DFT results

In the lab, Fe3Sn2 (R-3m) shows a = 5.344, c = 19.845 Å (rhombohedral). Within vdW-DF3-opt2, kagome Fe₃Sn₂ in R3̄m, no. 166 is found to have a lattice parameter a of 5.287 Å and a cell parameter along the c axis of 19.592 Å.
Within BEEF-vdW, Na₂In₂SiS₆ in Cc, no. 9 is found to have a lattice parameter a of 12.230 Å, a cell parameter along the b axis of 7.920 Å, a cell parameter along the c axis of 12.510 Å and a lattice angle β of 108.25 deg.
Measurements on Ti4O7 (P-1) find a = 5.593 Å (X-ray diffraction, on the paper's own axes). Magnéli phase tetratitanium heptaoxide was studied in vdW-DF-cx, where its lattice parameter a equals 5.565 Å, its cell parameter along the b axis equals 6.871 Å, its cell parameter along the c axis equals 7.107 Å, its angle between the b and c axes equals 64.18 deg, its lattice angle β equals 71.29 deg and its γ equals 75.31 deg.
As measured, Ca3Cr2Si3O12 (Ia-3d) has a = 11.988 Å (garnet). Within r2SCAN, uvarovite (Ca₃Cr₂Si₃O₁₂) is found to have a lattice parameter a of 12.002 Å.